Simulation summary

Calculations on Ni5Co in No. 65 with DFT (r2SCAN) (remark: without LO-TO splitting) yield a highest zone-center phonon frequency of 297 cm⁻¹.
With DFT (PBEsol), we obtain for cubic antiperovskite AuCa3N (+2.4% uniaxial strain along [001]) (remark: without LO-TO splitting) a highest zone-center phonon frequency of 342 cm⁻¹.
With PET-OMat-S (machine-learned potential), we obtain for pyrite-type ZnO2 (+2% biaxial strain in the (001) plane) (remark: without LO-TO splitting) a highest zone-center phonon frequency of 838 cm⁻¹.
With DFT (r2SCAN), we obtain for In5AlAs3Bi3 in No. 156 (remark: without LO-TO splitting) a highest zone-center phonon frequency of 342 cm⁻¹.
Calculations on K2CdSiSe4 in I-4 with r2SCAN+D3(BJ) (remark: without LO-TO splitting) yield a highest zone-center phonon frequency of 416 cm⁻¹.
With hybrid DFT (HSE06), we obtain for ordered Al0.25In0.75P0.5As0.25Sb0.25 in No. 1 (+2% uniaxial strain along [010]) (remark: without LO-TO splitting) a highest zone-center phonon frequency of 404 cm⁻¹.
Calculations on TaAlCa2O6 in No. 225 (on the lattice of Sr2AlTaO6) with hybrid DFT (HSE06) (remark: without LO-TO splitting) yield a highest zone-center phonon frequency of 882 cm⁻¹.
With PET-OMat-S (machine-learned potential), we obtain for Ta2NbMo3 in P4/mmm (remark: without LO-TO splitting) a highest zone-center phonon frequency of 243 cm⁻¹.
With DFT (PBEsol), we obtain for CuCNSe in P63mc (remark: without LO-TO splitting) a highest zone-center phonon frequency of 2184 cm⁻¹.
Calculations on Cu3Mg2Ca in No. 123 with PET-OMat-S (machine-learned potential) (remark: without LO-TO splitting) yield a highest zone-center phonon frequency of 261 cm⁻¹.
With DFT (r2SCAN), we obtain for L12 PtFe3 in No. 221 (-1.2% biaxial strain in the (110) plane) (remark: without LO-TO splitting) a highest zone-center phonon frequency of 284 cm⁻¹.
With PET-MAD-S 1.6 (machine-learned potential), we obtain for Zr2TiNb6 in Fmmm (at 3 GPa) (remark: without LO-TO splitting) a highest zone-center phonon frequency of 182 cm⁻¹.
With r2SCAN+rVV10, we obtain for r-BS in No. 166 (remark: without LO-TO splitting) a highest zone-center phonon frequency of 1047 cm⁻¹. Experimentally, it has a highest zone-centre phonon of 1041 cm⁻¹ (rhombohedral layered r-BS, powder, Raman scattering).
With DFT (PBEsol), we obtain for In7P3As4 in No. 160 (remark: without LO-TO splitting) a highest zone-center phonon frequency of 319 cm⁻¹.
Calculations on Zn2AgMg in No. 123 (on the lattice of MgPdZn2) with HISS (remark: without LO-TO splitting) yield a highest zone-center phonon frequency of 292 cm⁻¹.
Calculations on GaMg3N3 in No. 123 with DFT (r2SCAN) (remark: without LO-TO splitting) yield a highest zone-center phonon frequency of 824 cm⁻¹.
Calculations on GaSb (-3% biaxial strain in the (110) plane) with DFT (PBEsol) (remark: without LO-TO splitting) yield a highest zone-center phonon frequency of 233 cm⁻¹. When unstrained GaSb (zinc blende, F-43m) is measured, the highest zone-centre phonon is 225.6 cm⁻¹ (Raman scattering).
With SevenNet-0 (machine-learned potential), we obtain for Fe2BiSbO8 in Immm (+2.4% uniaxial strain along [100], other dimensions held) (remark: without LO-TO splitting) a highest zone-center phonon frequency of 633 cm⁻¹.
With DFT (PBEsol), we obtain for MoYGe in No. 129 (on the lattice of YTaGe) (remark: without LO-TO splitting) a highest zone-center phonon frequency of 238 cm⁻¹.
With MACE-MPA-0 (machine-learned potential), we obtain for Al6NbZr in No. 65 (remark: without LO-TO splitting) a highest zone-center phonon frequency of 384 cm⁻¹.
Calculations on In2MnHgF6 in Fm-3m with DFT (PBEsol) (remark: without LO-TO splitting) yield a highest zone-center phonon frequency of 569 cm⁻¹.
With HSEsol, we obtain for Au2YGe2 in No. 139 (at 3 GPa) (remark: without LO-TO splitting) a highest zone-center phonon frequency of 314 cm⁻¹.
Calculations on L12 Pd3Ti (-1.5% uniaxial strain along [111]) with DFT (r2SCAN) (remark: without LO-TO splitting) yield a highest zone-center phonon frequency of 223 cm⁻¹.
With hybrid DFT (HSE06), we obtain for PbZn2SrTeSe3 in No. 6 (remark: without LO-TO splitting) a highest zone-center phonon frequency of 227 cm⁻¹.
Calculations on PbTi2O5 in Pmmn (at 1.5 GPa) with DFT (r2SCAN) (remark: without LO-TO splitting) yield a highest zone-center phonon frequency of 861 cm⁻¹.
Calculations on IrSr2O3 in No. 71 (on the lattice of Ba2IrO3) with hybrid DFT (HSE06) (remark: without LO-TO splitting) yield a highest zone-center phonon frequency of 706 cm⁻¹.
Calculations on Al5ScN6 in No. 156 with DFT (r2SCAN) (remark: without LO-TO splitting) yield a highest zone-center phonon frequency of 859 cm⁻¹.
Calculations on AuPS2 in No. 6 (+1% biaxial strain in the (100) plane) with vdW-DF2 (remark: without LO-TO splitting) yield a highest zone-center phonon frequency of 519 cm⁻¹.
With PET-MAD-S 1.6+D3(BJ) (machine-learned potential), we obtain for ordered W0.75Mo0.25S0.75Se1.25 in No. 156 (at 3 GPa) (remark: without LO-TO splitting) a highest zone-center phonon frequency of 421 cm⁻¹.
With DFT (r2SCAN), we obtain for MgLaCu2 in Fm-3m (remark: without LO-TO splitting) a highest zone-center phonon frequency of 202 cm⁻¹.
With HISS, we obtain for ordered PbSe0.5Te0.5 in No. 129 (remark: without LO-TO splitting) a highest zone-center phonon frequency of 127 cm⁻¹.
With HSE06+D3(BJ), we obtain for RuNO2F6 in No. 65 (at 4.5 GPa) (remark: without LO-TO splitting) a highest zone-center phonon frequency of 2539 cm⁻¹.